crystal; symmetry; case; measured; theory; remark; volume [Å³ per atom]
ScAlN2; P4/mmm; at 4 GPa; -; r2SCAN; -; 10
HfWGa4; F-43m, #216; -; -; r2SCAN; -; 16
Sn3SiGe4; Pmm2, #25; at 3 GPa; -; GFN1-xTB (tight binding); -; 26
Ta3InB; Pm-3m, #221; -; -; r²SCAN+SOC; -; 17
La3Cd2; I4/mmm, #139; -; -; HSE06; -; 32
AgCu2AlO4; I-42m, #121; -; -; HSE06; -; 11
Mn3Ni2; P4/mmm; -; -; r2SCAN; doubtful; 13
Ra2LaMoO6; Fm-3m, #225; -1.5% biaxial strain in the (001) plane; -; r²SCAN+SOC; -; 16
Ge2Sn4Se5Te; P3m1, #156; -; -; SevenNet-l3i5 (machine-learned potential); -; 28
NbHgI4; C2/m, #12; -; -; r²SCAN+D3(BJ); -; 38
YInSc2Ga2N6; Cm, #8; -; -; HSE06; -; 12
rocksalt InN; Fm-3m, #225; +0.5% uniaxial strain along [111]; unstrained InN (P63mc): volume 15.39 Å³/atom (diffraction); GFN1-xTB (tight binding); -; 14